AgMo4 in I4/m / EAM (force field) / bulk modulus: 191 GPa
AuPtRhLu in Pmmm / HISS / transverse sound velocity v_t of the polycrystalline aggregate: 2.192 km s⁻¹ / Debye temperature from elastic constants: 284.6 K
ZnCdS2 in R3m / DFT-PBEsol (remark: without LO-TO splitting) / highest phonon wavenumber at q = 0 (without LO–TO splitting): 325 1/cm
Au3AsSe4 in I-42m / MACE-MPA-0 (machine-learned potential) / ΔH_f: 0.04 eV per atom
N in P6_3/mmc, uniaxially strained by +4.5% along [11-20] / BEEF-vdW / lowest zone-center optical phonon frequency (negative if imaginary): -54.46 1/cm
MgCd2SeTe2 in C2 / DFT-r2SCAN / ΔH_f: -0.69 eV per atom
Ga3Rh6Zr2Hf in Immm, external pressure of 7.5 GPa / DFT-PBEsol / volume per atom: 14.7 Å3/atom
Sc4PAsBi2 in P2/m, +3.6% shear strain between [010] and [001] / DFT-PBEsol (remark: without LO-TO splitting) / highest phonon wavenumber at q = 0 (without LO–TO splitting): 304 1/cm
Pd2La2O3N in Fmmm, same cell size and shape as La2Ni2O3N / DFT-r2SCAN / density of states within about 0.2 eV of the Fermi energy: 0.183 states/eV per atom
Sr2CuO3 in Immm, -1% biaxial strain in the (010) plane / DFT-PBEsol / volume per atom: 14.0 Å3/atom; vs expt.: unstrained Sr2CuO3 (Immm): volume = 14.54 Å³/atom (diffraction)
CuAgGeS2Te in Cm / PET-MAD-S 1.6 (machine-learned potential) / volume per atom: 23.0 Å3/atom
Ga3AlN2P2 in P3m1, on the lattice of Ga3AlN2As2 / DFT-r2SCAN / calculated band gap: 0.00 eV
InSc2N3 in I4/mmm, (001) biaxial strain, ε_∥ = +2.25%, ε_⊥ = 0 / DFT (LDA) / calculated minimum direct energy gap: 0.453 eV
Ge2C in I-4m2 / DFT-r2SCAN / lowest zone-center optical phonon frequency (negative if imaginary): 101.3 1/cm
CoGaK2O4 in Pm / r2SCAN+rVV10 (remark: doubtful: it includes the strain energy of another functional's geometry) / ΔH_f: -1.62 eV per atom
HgZn4Te5 in I-4m2 / SevenNet-0 (machine-learned potential) (remark: without LO-TO splitting) / highest phonon wavenumber at q = 0 (without LO–TO splitting): 170 1/cm
Y2FeZnO6 in R-3, on the lattice of La2FeZnO6 / DFT-r2SCAN / net spin moment: 0.40 μ_B/atom
In2Zn2Ag2Te3Se3 in P1 / r2SCAN+D4+SOC (remark: doubtful: it includes the strain energy of another functional's geometry) / ΔH_f: -0.49 eV per atom
In4As3Bi in P-43m / DFT-PBEsol / G_H: 22.29 GPa / VRH Young's modulus: 58.08 GPa / elastic stiffness constant C11: 68.80 GPa / elastic stiffness constant C12: 39.19 GPa / elastic stiffness constant C44: 29.33 GPa / Hill-averaged Poisson ratio: 0.303
SnKF3 in P2_1/m / DD-r2SCANH / calculated band gap: 6.28 eV
TeO2 in Fdd2, +1% biaxial strain in the (001) plane / DFT-HSE06 / calculated band gap: 4.28 eV; vs expt.: unstrained TeO2 (P43212): band gap = 3.69 eV (powder, 295 K, diffuse reflectance)
InAlZn2 in P4/mmm / DFT-r2SCAN / direction-averaged ω_p: 10.76 eV / ω_p (basal plane): 11.32 eV / c-axis Drude plasma frequency: 9.529 eV / direction-averaged resistivity scaling figure of merit (ρ_0λ): 6.896 10⁻¹⁶ Ω m² / resistivity–mean free path product in the basal plane: 6.228 10⁻¹⁶ Ω m² / ρλ product along [001]: 8.776 10⁻¹⁶ Ω m²
CaO in P6_3/mmc / DFT (LDA) / calculated band gap: 3.04 eV; vs expt.: CaO (Fm-3m): band gap = 7.0 eV
InGa3N3As in P3m1 / r2SCAN+SOC / density of states within about 0.2 eV of the Fermi energy: 0.123 states/eV per atom